DFT results

Compound & Space group & Case & Method & Remark & Result & observed \\
\hline
Pt$_3$Ni$_3$Pb$_2$ & P$\bar{4}$m2, tetragonal & - & RPBE & doubtful & electronic DOS in a window of about ±0.2 eV centered on the Fermi energy 0.407 states/eV per atom & - \\
Sc$_6$NiTe$_2$ & P$\bar{6}$2m, hexagonal & -2.4% strain applied along the [11$\bar{2}$0] axis & LAK & - & electronic DOS in a window of about ±0.2 eV centered on the Fermi energy 0.917 states/eV per atom & - \\
HfZrTi$_2$Se$_8$ & P3m1, trigonal & -1% isotropic strain within the (0001) plane & r²SCAN+D3(BJ) & - & V/N 23.2 Å3/atom & - \\
K$_5$AuSb$_2$ & R$\bar{3}$m, rhombohedral & - & MACE-MPA-0 (machine-learned potential) & - & V/N 37.0 Å3/atom & - \\
GaBSb2 & R3m & - & TPSS & - & V/N 23.6 Å3/atom & - \\
K2RuCl3Br3 & R3m & +2% biaxial strain in the (0001) plane & DFT (PBE) & - & perpendicular strain ε$_⊥$ along the (0001) normal -1.407 % & - \\
LaAgO$_2$ & R$\bar{3}$m, rhombohedral & - & DFT (PBEsol) & - & wavenumber of the lowest-lying optical phonon at the Brillouin zone centre (negative if imaginary) 86.81 1/cm; average high-frequency dielectric constant 4.923; n$_∞$ (orientational average) 2.219; birefringence Δn (n$_e$ − n$_o$) -0.077 & - \\
CoV$_2$RuO$_6$ & R3, rhombohedral & - & DFT (PBEsol) & - & electronic DOS in a window of about ±0.2 eV centered on the Fermi energy 0.511 states/eV per atom; spin polarisation in the vicinity of the Fermi level 98.47 %; maximum local spin moment 0.999 Bohr magnetons & - \\
InAl$_2$Sb$_3$ & P3m1, trigonal & +1% strain applied along the [0001] axis & DFT-LDA & - & computed band-gap energy 0.43 eV & - \\
MoReS$_2$Se$_2$ & - & two-dimensional crystal, in-plane ε$_{xx}$ = ε$_{yy}$ = +1.5% & DFT (PBEsol) & - & electronic DOS in a window of about ±0.2 eV centered on the Fermi energy 0.520 states/eV per atom; E$_{strain}$ 4.432 meV per atom; average in-plane stress σ$_{2D}$ (+ tensile, − compressive) 1.570 N/m & - \\
Sr2RuNbO6 & I4/m & +1.5% biaxial strain in the (001) plane & DFT (PBE) & - & V/N 13.1 Å3/atom & - \\
1T-HfSe2 & P-3m1 & - & HSE06 hybrid DFT & - & computed E$_g$ (direct) 2.131 eV & smallest direct gap 2.02 eV (1T, reflectivity) \\